{"formula": "tetragonal BaNi2As2", "sg": "I4/mmm", "xc": "rSCAN", "theoretical E_gap [eV]": 0.0, "observed": "band gap 0 eV (metallic, no gap)"}
{"formula": "W₃NbS₄Te₄", "sg": "Pm", "case": "+1.2% biaxial strain in the (010) plane", "xc": "r²SCAN+rVV10", "theoretical E_gap [eV]": 0.0}
{"formula": "gamma-Si₃N₄", "sg": "Fd-3m", "xc": "r2SCAN meta-GGA", "theoretical E_gap [eV]": 4.0, "observed": "band gap 5.05 eV"}
{"formula": "ScTlS₂", "sg": "P6₃/mmc", "xc": "HSE06 hybrid DFT", "theoretical E_gap [eV]": 1.5, "observed": "band gap 1.51 eV (optical)"}
{"formula": "CoSBr", "sg": "Pmmn", "xc": "optB88-vdW", "theoretical E_gap [eV]": 0.0}
{"formula": "delta3-MoN", "case": "-3% biaxial strain in the (0001) plane", "xc": "r2SCAN meta-GGA", "theoretical E_gap [eV]": 0.0, "observed": "unstrained MoN (P63mc): band gap 0 eV (a metal, no gap)"}
{"formula": "MAX-phase Ti₂CGe", "xc": "DFT (PBEsol)", "theoretical E_gap [eV]": 0.0, "observed": "band gap 0 eV (a metal, no gap)"}
{"formula": "AlBN2", "sg": "P3m1", "xc": "DFT-LDA", "theoretical E_gap [eV]": 4.1}
{"formula": "CoSi₂", "sg": "P6/mmm", "xc": "WC", "theoretical E_gap [eV]": 0.0}
{"formula": "AgAuO", "sg": "Cmme", "case": "+1.6% uniaxial strain along [100]", "xc": "PBE0@PBE", "theoretical E_gap [eV]": 2.3}
{"formula": "Ti₆AlN₇", "sg": "C2/m", "case": "on the lattice of Ga6AlN7", "xc": "HSEsol", "theoretical E_gap [eV]": 0.0}
{"formula": "Mg3ZnO4", "sg": "Cmmm", "xc": "WC", "theoretical E_gap [eV]": 3.3}